| compound | symmetry | system | functional | remark | V/N [Å3/atom] | experiment |
|---|---|---|---|---|---|---|
| HfZr3Se12 | Cm | - | r2SCAN+D3(BJ) | - | 23.9 | - |
| AlCr4N3 | P63/mmc, No. 194 | - | PET-OMat-S (machine-learned potential) | - | 10.0 | - |
| InPd2Pt3 | Fddd, No. 70 | - | PBEsol | - | 15.4 | - |
| Ge2Ni7V | I4/mmm, No. 139 | - | PBEsol | - | 12.1 | - |
| Ni2Si3SnSr2 | Cm, No. 8 | -0.75% strain applied along the [100] axis | HSE06 | - | 19.5 | - |
| Pb3SnSe4 | I4/mmm | - | GFN1-xTB (tight binding) | - | 25.0 | - |
| Ag2ZnSiO4 | Pc | +0.5% biaxial strain in the (010) plane | r2SCAN | - | 13.0 | unstrained Ag2ZnSiO4 (Pc): volume 12.98 Å³/atom (diffraction) |
| MnS2Zn | P3m1, No. 156 | moments aligned ferromagnetically | PBEsol | - | 20.2 | - |
| AgHgSI | Pmma | +1.6% biaxial strain in the (001) plane | PBEsol | doubtful: it relaxed to a cell whose proportions differ from the given one's by over 8% | 28.5 | unstrained AgHgSI (Pmma): volume 29.06 Å³/atom (diffraction) |
| AuMgPd2 | P42/mmc, No. 131 | +1% strain applied along the [110] axis | r2SCAN | - | 16.0 | - |
| Co4Ge4Hf3 | Immm, No. 71 | - | PET-OMat-S (machine-learned potential) | - | 14.8 | - |
| Al5PtTi4 | P4/m, No. 83 | +1.2% strain applied along the [001] axis | r2SCAN | - | 15.8 | - |